Computed values

formula  space group  case  functional  result  experiment
monoclinic VO  C2/m, #12  transition: Néel  PBE+U linear response  θ_CW (linear response) -1547 K; width of the magnon spectrum calculated by linear response 291 meV; spin-wave velocity v_sw from linear-response theory 85.0 km/s  -
CsLuHfO4  P2/c  -  r2SCAN meta-GGA  ΔE_f -3.32 eV per atom  -
monoclinic ScVO4  P2/c, #13  -  r2SCAN meta-GGA  cell volume per atom 10.2 Å³/atom  ScVO4 (I41/amd): volume = 11.79 Å³/atom (296 K, diffraction)
triclinic TeOBr2Cl2  P1, #1  -  r²SCAN with spin-orbit coupling  Rashba parameter at the conduction band minimum (r2SCAN) 0.48 eV Å; uniaxial spin fraction at the CB edge (r2SCAN) 90 %; overall weight of one spin axis in the CB-edge spin texture with the r2SCAN meta-GGA 90 %; valley splitting energy at the top of the valence band with the r2SCAN meta-GGA 0.000 meV  -
KAg(OH)2  C2/m  -  HSE06 hybrid DFT  calculated minimum vertical gap between the valence and conduction bands 4.42 eV; density ρ 3.29 g/cm3  -
tetragonal MnVSe2  P4/mmm, #123  -  r2SCAN meta-GGA  largest atomic magnetic moment 4.33 Bohr magnetons; μ_0M_s 0.00 T; E(lowest non-FM order) − E(FM) -112 meV per magnetic atom  -
monoclinic RbCr2F6  C2, #5  -  r2SCAN meta-GGA  density ρ 3.67 g/cm3; signed distance to the hull of all other phases (positive above) 18 meV atom⁻¹; cohesive energy (E_coh) 4.45 eV per atom  -
monoclinic LiCoPO4  Pc, #7  -  r²SCAN+U  density ρ 3.27 g/cm3; signed distance to the hull of all other phases (positive above) 37 meV atom⁻¹  -
TlMo2F7  I4/mmm  -  r2SCAN meta-GGA  ΔE_f -2.38 eV per atom  -
K3Zn(NO3)Cl4  Pnma  -  r²SCAN+rVV10  density ρ 2.49 g/cm3; signed distance to the hull of all other phases (positive above) -16 meV atom⁻¹; cohesive energy (E_coh) 3.54 eV per atom  -
monoclinic V4O5  C2/m, #12  -  r²SCAN+U  net magnetization 0.00 Bohr magnetons per atom  -
tetragonal Li3YBi2  I-42d, #122  -  r2SCAN meta-GGA  cell volume per atom 27.9 Å³/atom  -